First-principles data

In3Ga2As5 (11-20) surface in Cm, No. 8, 4.2 Å film
functional: WC
E_vac − E_CBM: 3.53 eV

AlB2P2Sb (11-20) surface in P3m1, No. 156, 7.2 Å film
functional: rSCAN
E_vac − E_CBM: 4.61 eV

zincblende CdS (110) surface in F-43m, No. 216, 6.2 Å film
functional: PBE0@PBE
E_vac − E_CBM: 3.47 eV
expt.: CdS (P63mc): electron affinity = 4.66 eV (photoemission ionisation energy minus band gap)

β-Sn3N4 (0001) surface, 3.5 Å film
functional: vdW-DF
E_vac − E_CBM: 4.87 eV

tetragonal ZrO2 (100) surface, 3.6 Å film
functional: HSE06@PBE
E_vac − E_CBM: 1.89 eV
expt.: ZrO2 (phase not stated): electron affinity = 2.5 eV

B27 TiSi (100) surface, 6.5 Å film
functional: r2SCAN meta-GGA
E_vac − E_CBM: 2.92 eV

AuInAsCl in Pmn21, (100) surface, 8.1 Å film
functional: DFT (PBE)
E_vac − E_CBM: 4.91 eV

PbSn2SSe2 (10-10) surface in P-3m1, No. 164, 7.3 Å film
functional: DFT (PBEsol)
E_vac − E_CBM: 4.47 eV